Calculated properties

HgCd2S2Se [I-4m2, #119]
functional: HSE
calculated minimum direct band gap: 1.286 eV

hexagonal delafossite ScCuO2, under uniaxial strain of -1% in the [1-100] direction
functional: r2SCAN+D3(BJ)-ATM
εs: 12.2

Ge3Si [P3m1], +1% biaxial strain in the (0001) plane
functional: GGA-PBEsol
mean atomic volume: 22.4 Å^3/atom

TaPd2Al [P4/mmm, #123]
functional: GGA-PBEsol
bulk modulus B0: 201 GPa

Ba2PdO4 [Cmmm, #65]
functional: HSE12s
calculated minimum direct band gap: 2.187 eV

Zn2Sn2AsBiSb2 [C2, #5]
functional: optPBE-vdW
mean atomic volume: 32.2 Å^3/atom

Sc2ZnIn [Fm-3m]
functional: HISS
D(E) averaged from about 0.2 eV below to about 0.2 eV above EF: 0.504 states/eV per atom
average electron speed at the Fermi level: 4.478 10⁵ m/s

L10 AuCu, uniaxial strain ∥ [001]: -2.4%, transverse dimensions constant
functional: r²SCAN
D(E) averaged from about 0.2 eV below to about 0.2 eV above EF: 0.282 states/eV per atom

CdI2-type SiS2, under uniaxial strain of +1% in the [11-20] direction
functional: BEEF-vdW
calculated minimum direct band gap: 2.087 eV

D022 TaPd3 [I4/mmm], +3% biaxial strain in the (001) plane, other dimensions held
functional: EAM (force field)
remark: without LO-TO splitting
highest-frequency Γ mode without LO–TO splitting: 160 cm^-1

SrSiN2 [I-42d, #122]
functional: MS0
mean atomic volume: 13.2 Å^3/atom
measured: SrSiN2 (P21/c): volume 13.81 Å³/atom (diffraction)

NaLuO2 [I4_1/amd, #141]
functional: GGA-PBEsol
lowest ω_opt(Γ) (< 0 if imaginary): 88.99 cm^-1
Tr(κL)/3 at 300 K: 8.673 W/m-K
κL perpendicular to c at 300 K: 9.554 W/m-K
c-axis κ_lat at 300 K: 6.912 W/m-K
average lattice thermal conductivity of the isotopically pure crystal at 300 K: 8.675 W/m-K

Pt2Te2ClF3 [P1, #1]
functional: r2SCAN+rVV10
remark: without LO-TO splitting
highest-frequency Γ mode without LO–TO splitting: 427 cm^-1

AgAuAl2O4 [P-6m2, #187], at a pressure of 5 GPa
functional: r²SCAN
mean atomic volume: 10.8 Å^3/atom

TaZnGaMg [I-4m2, #119]
functional: MACE-MPA-0 (machine-learned potential)
remark: without LO-TO splitting
highest-frequency Γ mode without LO–TO splitting: 318 cm^-1

CrHfAs2 [P-3m1], -2% biaxial strain in the (0001) plane
functional: GGA-PBEsol
calculated band gap: 0.00 eV

Mo2Ta2C3 [C2/m, #12]
functional: r2SCAN-L
remark: doubtful: it includes the strain energy of another functional's geometry
formation energy: -0.41 eV/atom

Pb5SnTe6 [C2/m, #12]
functional: GGA-PBEsol
remark: without LO-TO splitting
highest-frequency Γ mode without LO–TO splitting: 107 cm^-1

AuSn [P2_1/m, #11]
functional: LAK
calculated band gap: 0.00 eV
measured: AuSn (B8_1, P63/mmc): band gap 0 eV (a metal, no gap)

LaZnCu4 [F-43m, #216]
functional: DFT-LDA
formation energy: -0.14 eV/atom

TiCuAl4 [P3m1]
functional: GGA-PBEsol
D(E) averaged from about 0.2 eV below to about 0.2 eV above EF: 0.658 states/eV per atom
GH: 34.16 GPa
Young's modulus E in the Hill approximation: 91.70 GPa
c11: 140.1 GPa
c12: 70.15 GPa
c13: 76.05 GPa

Hf2ZrS5Se [Cm]
functional: r2SCAN+D3(BJ)
mh* (harmonic average over directions): 0.768 m_0

Sc3C2 [P-3m1]
functional: HSE
remark: without LO-TO splitting
highest-frequency Γ mode without LO–TO splitting: 630 cm^-1

LaRhGe3 [I4mm, #107]
functional: r²SCAN
ρ: 7.690 g/cm³
avg. NN distance rNN: 2.591 Å
a: 4.440 Å
lattice parameter c: 10.07 Å
mean distance between the Ge site and its first-shell neighbors: 2.621 Å
measured: a = 4.42, c = 10.046 Å (300 K, neutron powder diffraction)

Ta4Ni5Ir3 [C2/m, #12]
functional: DFT-LDA
D(E) averaged from about 0.4 eV below to about 0.4 eV above EF: 0.815 states/eV per atom

GaAl2BN4 [I-4, #82]
functional: DFT-LDA
mh* (harmonic average over directions): 0.627 m_0

MgZn3S2Se2 [R3m, #160], under uniaxial strain of +0.5% in the [0001] direction
functional: M06-HF
calculated minimum direct band gap: 7.708 eV

NbP [Cmcm]
functional: r2SCAN+SOC
D(E) averaged from about 0.2 eV below to about 0.2 eV above EF: 0.484 states/eV per atom
average electron speed at the Fermi level: 4.772 10⁵ m/s

RbCdIrBrCl5 [P1, #1]
functional: HISS
calculated band gap: 4.51 eV

MnRhPtGa [F-43m, #216], in the MnRhPtAl lattice
functional: r²SCAN
remark: without LO-TO splitting
highest-frequency Γ mode without LO–TO splitting: 242 cm^-1

Zr6ZnP2 [P-62m]
functional: GGA-PBEsol
lowest ω_opt(Γ) (< 0 if imaginary): 103.3 cm^-1
phonon resistivity ρph perpendicular to c at T = 300 K: 83.88 μΩ cm
phonon-limited resistivity along the c axis at 300 K: 38.95 μΩ cm
electron-phonon mass enhancement parameter λ: 0.427
electron MFP at 300 K: 3.602 nm

LiZrPdAl [F-43m, #216]
functional: GGA-PBEsol
conduction-band effective mass: 1.06 m_0